DFT results

LDA predicts that AlB₇N₇P in Imm2 has a formation energy of -0.6 eV per atom.
PBE+D3(BJ) gives KYScTaO₆ in P4mm (remark: doubtful) a hole mass (harmonic mean over directions) of 1.820 m_e.
r²SCAN predicts that Co₅N₈ in F4̄3m has a net magnetic moment of 0.2 μB per atom.
GGA-PBE predicts that Rh in Fm3̄m has an elastic constant C44 of 181.8 GPa, a Poisson's ratio (Hill average) of 0.252, a longitudinal speed of sound in a polycrystal of 6.139 km/s, a transverse speed of sound in a polycrystal of 3.537 km/s and an elastic Debye temperature of 483.5 K. When it is measured, the C44 is 184 GPa (single crystal), the Poisson's ratio is 0.26 (polycrystal, 295 K), the longitudinal speed of sound is 6190 m/s, the transverse speed of sound is 3470 m/s and the Debye temperature is 478 K (from the low-temperature heat capacity, on a sample of 99.98% purity).
GFN1-xTB (tight binding) gives fluorite-type CoSi₂ ((111) biaxial strain, ε = -1.5%) (remark: without LO-TO splitting) a highest zone-center phonon frequency of 349 cm⁻¹.
GGA-PBE predicts that TaAl in P-6m2 has a volume of 17 Å³ per atom.
GGA-PBEsol predicts that CdZn₂O₃ in P6₃mc has a formation energy of -1.3 eV per atom.
r²SCAN predicts that TlAlSb2 in P-4m2 has a formation energy of -0.1 eV per atom.
r²SCAN gives cubic Mg₂Sn (under +4.5% shear between [001] and [110]) a calculated band gap of 0.0 eV. When unstrained Mg2Sn (antifluorite, Fm-3m) is measured, the band gap is 0.36 eV (0 K).
SevenNet-0 (machine-learned potential) predicts that MgScGaC2 in P-4m2 has a formation energy of 0.4 eV per atom.
GGA-PBE gives monoclinic HfO₂ in P2₁/c ((001) biaxial strain, ε = +1%) a volume of 12 Å³ per atom. Experiment gives unstrained HfO2 (P21/c) a volume of 11.53 Å³/atom (diffraction).
r²SCAN gives ThO₂ in Fm3̄m ((001) biaxial strain, ε = -1%) a lowest optical phonon at the zone centre (negative if imaginary) of 280.2 cm⁻¹, a mean electronic relative permittivity of 4.519, a long-wavelength refractive index (mean over directions) of 2.126 and a birefringence (extraordinary less ordinary index) of 0.017. When unstrained ThO2 (Fm-3m) is measured, the electronic permittivity is 4.3 (square of refractive index above lattice frequencies) and the refractive index is 2.1113 (at 589 nm).
PBE+D3 gives hexagonal Li3P in P63/mmc (+3% biaxial strain in the (0001) plane) a volume of 15 Å³ per atom. Experimentally, unstrained Li3P (P63/mmc) has a volume of 14.63 Å³/atom (167 K, diffraction).
GGA-PBEsol predicts that GaAlO₃ in Cm ((001) biaxial strain, ε = +0.75%) has an energy relative to the unstrained cell of 1.082 meV/atom and a mean in-plane stress, positive in tension of 2.643 GPa.
GGA-PBEsol predicts that HfTaNbN₃ in I4mm has a formation energy of -1.4 eV per atom.
GGA-PBE predicts that FeAl in Pm3̄m ((001) in-plane biaxial strain of +2%, no out-of-plane cell relaxation) has a mean distance to the nearest neighbour of 2.530 Å, a shortest distance from Fe to its first shell of neighbours of 2.530 Å and a longest distance from Fe to its first shell of neighbours of 2.530 Å.
PET-OMAD-S+D3(BJ) (machine-learned potential) gives wurtzite InP in P63mc (+2% biaxial strain in the (0001) plane, other dimensions held) an energy relative to the unstrained cell of 9.616 meV/atom and a mean in-plane stress, positive in tension of 3.003 GPa.
HSE gives a 2D sheet of PbSiCS (remark: doubtful) an electron affinity of 3.6 eV.
PET-OMat-S (machine-learned potential) predicts that GeBiSbSe₄ in I4̄m2 has a volume of 27 Å³ per atom.
LDA predicts that Ni₆GaSi in P4/mmm has a density of states within about 0.2 eV of the Fermi level of 0.928 states/eV per atom.
r²SCAN predicts that ordered Sc₀.₅In₀.₅N in C2/m ((001) in-plane biaxial strain of +4.5%, no out-of-plane cell relaxation) has a hole mass (harmonic mean over directions) of 0.579 m_e, an energy relative to the unstrained cell of 59.07 meV/atom and a mean in-plane stress, positive in tension of 15.91 GPa.
GGA-PBEsol predicts that ordered GeS₀.₅Te₀.₅ in R3m ((101̄0) biaxial strain, ε = +1%) has a lattice constant c of 19.90 Å, a density of 5.574 g/cm³, a mean distance to the nearest neighbour of 2.673 Å, a shortest distance from Ge to its first shell of neighbours of 2.558 Å, a longest distance from Ge to its first shell of neighbours of 2.907 Å and a strain normal to the (10-10) plane of -0.640 %.
r²SCAN gives ilmenite-type ZnSnO₃ (remark: doubtful: it includes the strain energy of another functional's geometry) a formation energy of -1.8 eV per atom.
GGA-PBEsol predicts that SnC in P6₃mc ([11̄00] axis strained by +3%, remaining dimensions unchanged) has a mean distance to the nearest neighbour of 2.191 Å, a shortest distance from Sn to its first shell of neighbours of 2.188 Å and a longest distance from Sn to its first shell of neighbours of 2.212 Å.
GGA-PBEsol predicts that Sb₄P₃I₃ in Pm (external pressure of 3 GPa) has a lattice constant a of 11.34 Å, a lattice constant b of 3.868 Å, a lattice constant c of 11.99 Å, a density of 6.072 g/cm³, a mean distance to the nearest neighbour of 2.747 Å and a shortest distance from Sb to its first shell of neighbours of 2.565 Å.
GGA-PBE predicts that MnGe₃S₂Se₂ in Imm2 has a net magnetic moment of 0.6 μB per atom.
LDA gives MgCdZn₂O₄ in P4mm a mean electron effective mass of 0.21 electron masses.
r²SCAN gives LaFeGe in P6̄2m (in the unit cell of ScFeGe) a net magnetic moment of 0.8 μB per atom.
GGA-PBE predicts that Ta2Cu in P4/mmm has a lowest optical phonon at the zone centre (negative if imaginary) of 51.31 cm⁻¹.
LDA predicts that K₂BiCPO₇ in P2₁/m has a calculated smallest direct gap of 3.875 eV.
PBE+rVV10L predicts that TiVO₃ in R3c has a largest spin moment on one atom of 1.789 μB.
AM05 predicts that CoNiCu in C2 has a calculated band gap of 0.0 eV.